Computed values

Sn6Zn7K4Sb10 (space group R3c) by hybrid DFT (HSE06) → magnetization M 0.00 μB/atom
Y5Ge13 (space group Cmme) by DFT (r2SCAN) → ρ 6.14 g/cc, energy above the lowest-energy combination of other phases 59 meV/atom, cohesive energy 4.46 eV atom⁻¹, DOS at the Fermi level 0.25 per eV per atom
Nb3W (space group Cmmm), (010) surface by DFT (r2SCAN) → surface formation energy 2.57 J/m^2
In5LiS8 (space group F-43m) by hybrid DFT (HSE06) → formation enthalpy -0.80 eV atom⁻¹
TiGe2O6 (space group P4_2/mnm) by TASK → computed offset of the lowest direct gap above the band gap from the TASK meta-GGA 0.00 eV
Al2IrRe2 (110) (space group I4/mmm) by DFT (PBEsol) → vacuum work function 4.91 eV
fluorite-type CoSi2 (space group Fm-3m) by time-dependent LDA → position of the main maximum of −Im(1/ε) in TD-DFT 21.0 eV
Mo2IrB2 (space group Pnnm) by r²SCAN, with independent particles → film extinction coefficient at 193 nm 2.37, optical constant n of the film at a wavelength of 193 nm 1.90, thickness needed to block 193 nm light to OD 3 45 nm
RbSbF4 (space group Ama2) by DD-r²SCANH with spin-orbit coupling → computed band-gap energy 8.18 eV
ZnNi4Nb (space group F-43m) by DFT (r2SCAN) → formation enthalpy -0.20 eV atom⁻¹
YMnCo4 (space group P63mc), (11-20) surface by DFT (r2SCAN) → vacuum work function 3.52 eV
CsSr2LaNi8P8 (space group P4/nmm) by DFT (PBEsol) → magnetization M 0.00 μB/atom
MoBO3 (space group R-3c), temperature: 300 by Boltzmann equation in r²SCAN+U → average frequency-normalised phonon broadening at 300 K from r2SCAN+U Boltzmann transport calculations 0.58 %, proportion of κ_lat due to intermode phonon tunnelling at 300 K (Boltzmann transport, r²SCAN+U) 0.81 %
SnAg2Mg (111) (space group Fm-3m) by DFT (r2SCAN) → surface formation energy 0.55 J/m^2
IrSn2O6 (space group P4_2/mnm) by hybrid DFT (HSE06) → computed min. direct gap 1.72 eV
KSbP2S6 (space group P2_1) by DFT (r2SCAN) → average volume per atom 25.7 Å3/atom; vs observed: volume = 24.63 Å³/atom (293 K, diffraction)
Ir2VTaGe2 (space group I-42d) by DFT (r2SCAN) → G-modulus 80 GPa, E 213 GPa
Mg2La4N4S (space group P-3m1) by r²SCAN+rVV10 → energy width ΔE of the transparent range above the lowest plasmon resonance 0.63 eV, width of the photon-energy range with indefinite permittivity 0.51 eV, chroma C* 20, L* value 38, red–green coordinate a* -8, CIELAB b* -18
InCd2AsS2 (space group Cmc2_1) by hybrid DFT (HSE06) → computed band-gap energy 1.51 eV
ScSiSe3 (space group R-3), temperature: 300, bands: hse06, carriers: electrons, doping: 19 by strained cells' levels (r²SCAN, without spin-orbit coupling) → electron deformation potential 1.1 eV
PdRhLiSb (113) (space group P4/nmm) by DFT (r2SCAN) → surface formation energy 1.02 J/m^2
CdCa3O4 (space group Pm-3m) by DFT (r2SCAN) → electronic contribution to the dielectric constant 4.06, min ω_opt(Γ) 130 cm^-1, frequency of the highest optical mode at the Γ point (LO–TO splitting included) 539 cm^-1
RuMgGdB6 (space group Pbam) by DFT (r2SCAN) → average volume per atom 10.0 Å3/atom
Ta5Ge3 (space group I4/mcm) by DFT (r2SCAN) → majority-minus-minority spin polarisation of the current 0.00 %, minimum directional plasma frequency 3.75 eV, largest principal plasma frequency 4.03 eV, ρ_0λ 17.1 10⁻¹⁶ Ω m², ρ × λ (best axis) 16.4 10⁻¹⁶ Ω m², product of bulk resistivity and mean free path along the least favourable axis 18.7 10⁻¹⁶ Ω m²
Zr2CN (space group P4/mmm) by DFT (r2SCAN) → electron-phonon resistivity at 300 K along the direction of highest conductivity 12.78 micro-ohm cm, electrical resistivity anisotropy ratio (max/min) 1.18, phonon-limited resistivity at 77 K from the Ziman formula (r2SCAN) 1.01 micro-ohm cm, phonon-limited (1/ρ)(dρ/dT) at T = 300 K from r2SCAN 0.467 % per K, Drude mean free time of electrons at 300 K from the r2SCAN functional 9.0 fs, intraband plasma energy at the r2SCAN level 6.18 eV
Cu2K3SiAs3 (space group P-62m) by r²SCAN+rVV10 → computed band-gap energy 0.00 eV
Sc3ZnB4 (space group P-6m2) by DFT (r2SCAN) → computed band-gap energy 0.00 eV
Pd2MgLi3H12 (space group P-4m2), spin-orbit: if heavy by linear response in r²SCAN → EPC constant λ 0.86
Be2B2O5 (space group Imm2), (010) surface by DFT (r2SCAN) → ionization potential 5.43 eV
Cu2InAlSeS3 (space group P1), (100) surface by r²SCAN+rVV10 → surface formation energy 0.65 J/m^2
Co3ZnS4 (space group I-42m), temperature: 300 by hybrid DFT (HSE06) → relative weight of the four-phonon channel in the scattering of phonons that carry heat, from HSE06-based Boltzmann transport at 300 K 17.1 %, phonon mean-free-path at a normalised accumulated thermal conductivity of 0.5 at 300 K (Peierls–Boltzmann equation, HSE06) 489.0 nm
Au6Ge5S9 (space group P222_1), wavelength: 555, thickness: 200 by r²SCAN+rVV10 → CIELAB b* 11, chroma C* 15, solar absorptance α_s (flat surface) 63 %, daylight transmittance at a film thickness of 200 nm 0.00 %, width of the photon-energy range with indefinite permittivity 0.00 eV, reflectivity difference ΔR between polarisations at λ = 555 nm 7 points